| Formula | Symmetry | System | experimental value | Theory | Remark | Result |
|---|---|---|---|---|---|---|
| intermetallic Pt2Al3 | P-3m1, #164 | Hg_Al (6-fold site), 1-in-18 replacement | - | DFT-PBEsol | - | electronic density of states near the Fermi level (within about 0.4 eV) 0.213 states/eV per atom |
| IrPt3Sb8 | R-3 | Bi substituting for Sb (next to 3 Pt and 1 Sb), 12.5% Bi | - | r2SCAN+SOC | doubtful | electronic density of states near the Fermi level (within about 0.4 eV) 0.384 states/eV per atom |
| MgRhGa | P31m | neutral Rh vacancy (next to 6 Ga and 3 Mg), 27-atom cell | - | r2SCAN+rVV10 | - | electronic density of states near the Fermi level (within about 0.4 eV) 0.366 states/eV per atom |
| YSi3 (yttrium silicide) | I4/mmm, #139 | Yb_Y (site 1 of 2), 1-in-8 replacement | - | DFT-r2SCAN | doubtful: the average over energy may be far from the value at the Fermi level itself, and can even change the other way | electronic density of states near the Fermi level (within about 0.4 eV) 0.363 states/eV per atom |
| phi-AgIn2 | I4/mcm | Y substituting for Ag, 12.5% Y | - | DFT-r2SCAN | - | electronic density of states near the Fermi level (within about 0.4 eV) 0.391 states/eV per atom |
| ordered YPt2In0.5Ga0.5 | P-3m1, #164 | Zn_Pt (next to 3 Ga, 4 Pt and 4 Y), doped with 25% zinc | - | DFT-PBEsol | - | electronic density of states near the Fermi level (within about 0.4 eV) 0.429 states/eV per atom |
| AlB2-type ZrB2 | P6/mmm, #191 | Co_Zr, 1-in-8 replacement | - | DFT-PBEsol | - | electronic density of states near the Fermi level (within about 0.4 eV) 0.242 states/eV per atom; spin polarization near the Fermi level -21.06 %; net μ_spin per cell 1.597 μB; max. atomic spin moment m_s 1.339 μB |
| MoIr3 | P63/mmc | - | - | r2SCAN+rVV10 | - | electronic density of states near the Fermi level (within about 0.4 eV) 0.595 states/eV per atom |
| intermetallic La3Pd2CuAl3 | P31m, #157 | Y_La, 1-in-9 replacement | - | DFT-HSE06 | - | electronic density of states near the Fermi level (within about 0.4 eV) 0.428 states/eV per atom |
| ZrRhCuSi2 (zirconium rhodium copper silicide) | I-4m2, #119 | - | - | SCAN | - | electronic density of states near the Fermi level (within about 0.4 eV) 0.456 states/eV per atom |
| RbTcF6 (rubidium technetium fluoride) | R-3m, #166 | - | - | HLE17 | doubtful: the average over energy may be far from the value at the Fermi level itself, and can even change the other way | electronic density of states near the Fermi level (within about 0.4 eV) 1.044 states/eV per atom |
| intermetallic Pt4Ni3Al2 | C2/m, #12 | Pd_Pt (next to 4 Al, 4 Ni and 4 Pt), 1-in-16 replacement | - | vdW-DF | - | electronic density of states near the Fermi level (within about 0.4 eV) 1.009 states/eV per atom |
| La3FeAl3Si2 (lanthanum iron aluminum silicide) | P31m, #157 | - | - | HISS | - | electronic density of states near the Fermi level (within about 0.4 eV) 0.334 states/eV per atom |
| Ti6AlAs2 (titanium aluminum arsenide) | P31m, #157 | Vac_As[0], 27-atom simulation cell | - | optB88-vdW | - | electronic density of states near the Fermi level (within about 0.4 eV) 0.899 states/eV per atom |
| Hf2Ge (hafnium germanide) | I4/mcm, #140 | - | - | optB88-vdW | - | electronic density of states near the Fermi level (within about 0.4 eV) 0.407 states/eV per atom |
| intermetallic CaMg2Cu4 | I4/mmm, #139 | Ca_Mg[0], 28-atom simulation cell | - | DFT-HSE06 | - | electronic density of states near the Fermi level (within about 0.4 eV) 0.327 states/eV per atom |
| intermetallic MgPt5Ga | P4/mmm, #123 | In_Ga, 1-in-4 replacement | - | DFT-HSE06 | - | electronic density of states near the Fermi level (within about 0.4 eV) 0.551 states/eV per atom |
| HfVS2Te2 | P2/m | As substituting for Te, 1 in 8 | - | DFT-r2SCAN | - | electronic density of states near the Fermi level (within about 0.4 eV) 0.461 states/eV per atom; spin polarization near the Fermi level 54.90 %; net μ_spin per cell 4.82 μB; max. atomic spin moment m_s 1.488 μB |
| C54-TiSi₂ | - | Ti-site K, 25% K doping | - | WC | - | electronic density of states near the Fermi level (within about 0.4 eV) 0.486 states/eV per atom |
| gupeiite (Fe3Si) | - | - | ordered moment 1.2 μB (for Fe) | r2SCAN-L | - | electronic density of states near the Fermi level (within about 0.4 eV) 0.791 states/eV per atom; spin polarization near the Fermi level -6.10 %; max. atomic spin moment m_s 2.528 μB |
| Ti3VC3N | Cm | - | - | DFT-PBEsol | - | electronic density of states near the Fermi level (within about 0.4 eV) 0.333 states/eV per atom |
| TaIrSi (tantalum iridium silicide) | Pnma, #62 | vanadium-on-tantalum substitution, 1-in-8 replacement | - | DFT-PBEsol | - | electronic density of states near the Fermi level (within about 0.4 eV) 0.385 states/eV per atom |
| intermetallic Co2NiCuAl4 | Amm2, #38 | Ga_Al (site 1 of 2), 1-in-16 replacement | - | GAM | - | electronic density of states near the Fermi level (within about 0.4 eV) 0.553 states/eV per atom |
| intermetallic Ta3V8Au | P3m1, #156 | Va_Ta[0] (next to 1 Au, 3 Ta and 12 V), 36-atom simulation cell | - | DFT-HSE06 | - | electronic density of states near the Fermi level (within about 0.4 eV) 0.702 states/eV per atom |
| Sr2Ga2Ge (strontium gallium germanide) | C2/m, #12 | - | - | DFT-r2SCAN | - | electronic density of states near the Fermi level (within about 0.4 eV) 0.345 states/eV per atom |
| CsCl-type RuAl | - | Gd_Ru, doped with 12.5% gadolinium | - | DFT-HSE06 | - | electronic density of states near the Fermi level (within about 0.4 eV) 0.299 states/eV per atom; spin polarization near the Fermi level 2.57 %; net μ_spin per cell 7.349 μB; max. atomic spin moment m_s 7.178 μB |
| Nb5Pt3O (niobium platinum oxide) | P63/mcm, #193 | Pt_Nb[0] (8-fold site), 36-atom simulation cell | - | BLYP | - | electronic density of states near the Fermi level (within about 0.4 eV) 0.689 states/eV per atom |
| HfTi3Co2Au2 | Cm | - | - | BEEF-vdW | - | electronic density of states near the Fermi level (within about 0.4 eV) 0.888 states/eV per atom |
| intermetallic YCu4Ga | Cmmm, #65 | Vac_Cu[0] (6-fold site), 36-atom simulation cell | - | DFT (LDA) | - | electronic density of states near the Fermi level (within about 0.4 eV) 0.498 states/eV per atom |
| intermetallic Ca4MgGa3 | P4/mmm, #123 | - | - | DFT-r2SCAN | - | electronic density of states near the Fermi level (within about 0.4 eV) 0.434 states/eV per atom |
| TaMo3S3Se5 | P3m1 | neutral Mo-on-Se antisite (site 2 of 5), 36-atom cell | - | r2SCAN+rVV10 | - | electronic density of states near the Fermi level (within about 0.4 eV) 0.338 states/eV per atom |
| TaV2 Laves phase | Fd-3m, #227 | Sc_Ta, 1-in-8 replacement | - | DFT-HSE06 | - | electronic density of states near the Fermi level (within about 0.4 eV) 1.033 states/eV per atom |